Compound	Space group	Case	measured	Functional	Remark	Result
In3P2As	C222	+0.5% uniaxial strain along [010]	-	DFT-PBE	-	maximum first-shell In–neighbour separation r_max 2.658 angstrom; average transverse strain -0.170 %
gallium antimonide GaSb	No. 216	constrained to the InSb lattice	unstrained GaSb (zinc blende, F-43m): highest zone-centre phonon = 225.6 cm⁻¹ (Raman scattering)	PW91	without LO-TO splitting	top zone-centre optical mode 155 cm⁻¹
Ti3Se2O4	C2	+3% biaxial strain in the (001) plane, other dimensions held	-	PET-OMat-S (machine-learned potential)	-	strain energy per atom 10.50 meV atom⁻¹; mean in-plane stress (negative in compression) 2.232 GPa
CoCu	P63/mmc	+1% biaxial strain in the (0001) plane	-	revTPSS	-	net magnetic moment μ 0.80 μB/atom
WMoS3Se	No. 156	(0001) biaxial strain, ε = -0.5%	-	GFN1-xTB (tight binding)	doubtful: it relaxed to a cell whose proportions differ from the given one's by over 8%	volume 17.6 Å³ per atom
SiGe7	P3m1	-1.5% uniaxial strain along [0001]	-	DFT-PBEsol	-	average transverse strain 0.260 %
LiBr	F-43m	-	LiBr (Fm-3m): bulk modulus = 24.3 GPa (piston volume)	PBE+D3(BJ)	-	bulk modulus 22 GPa
Cs2LiSbBr6	No. 123	-	-	PET-OMat-S (machine-learned potential)	without LO-TO splitting	top zone-centre optical mode 191 cm⁻¹
Ga2O3	C2/c	-	Ga2O3 (C2/m): volume = 10.44 Å³/atom (273 K, diffraction)	DFT-PBEsol	-	volume 13.0 Å³ per atom
Mg2GeSiN4	No. 7	-	-	PBE0	-	calculated band gap Eg 5.83 eV
Sc-V-Mn-Os compound ScVMnOs	No. 216	-	-	DFT-PBE	doubtful	volume 14.5 Å³ per atom
hexagonal close-packed Na	-	-	volume = 37.81 Å³/atom (5 K, diffraction)	DFT-r2SCAN	-	volume 37.6 Å³ per atom
Ru-Co compound Ru7Co	No. 123	under uniaxial strain of -0.8% in the [001] direction	-	DFT-PBEsol	-	electronic DOS in a window of about ±0.2 eV centered on the Fermi energy 1.126 states/eV per atom; strain energy per atom 1.097 meV atom⁻¹; uniaxial stress (tension positive) -3.102 GPa
GaAlBP3	No. 20	-	-	HSE06@PBE	-	calculated lowest direct band-gap energy E_dir 2.109 eV
In4N3P	Pmm2	-	-	DFT-r2SCAN	-	ΔEf -0.08 eV/atom
ZrSn2GeO8	No. 35	-	-	GW (G0W0 from PBEsol)	-	calculated band gap Eg 3.53 eV
B3 ZnO	-	-	ZnO (P63mc): highest zone-centre phonon = 552 cm⁻¹ (the silent B1 mode, at 10 K, by inelastic neutron scattering, on a single crystal)	DFT-PBE	without LO-TO splitting	top zone-centre optical mode 359 cm⁻¹
AgFeMnO4	Imma	-	-	DFT-PBE	not the ground state	calculated band gap Eg 0.00 eV
Fe-Co-Pt-Ru compound Fe2CoPt2Ru3	No. 25	-	-	DFT-PBE	doubtful: it includes the strain energy of another functional's geometry	ΔEf 0.07 eV/atom
Sb4Se3Te3	No. 6	-	-	PET-OMAD-S+D3(BJ) (machine-learned potential)	-	volume 27.2 Å³ per atom
hcp Cu	P63/mmc	-	Cu (Fm-3m): volume = 11.60 Å³/atom (diffraction)	optB88-vdW	-	volume 12.2 Å³ per atom
tantalum vanadium oxide Ta3VO10	No. 6	(001) biaxial strain, ε = -0.8%	-	DFT-r2SCAN	-	directional harmonic mean hole mass ⟨1/mh*⟩⁻¹ 2.325 mₑ; strain energy per atom 1.682 meV atom⁻¹; mean in-plane stress (negative in compression) -2.178 GPa
zinc-blende GaAs	-	under +6.75% shear between [110] and [001]	-	GFN1-xTB (tight binding)	-	strain energy per atom 12.68 meV atom⁻¹; σ_shear 2.530 GPa
aluminum chloride AlCl3	No. 12	-	-	DFT-HSE06	-	calculated band gap Eg 6.59 eV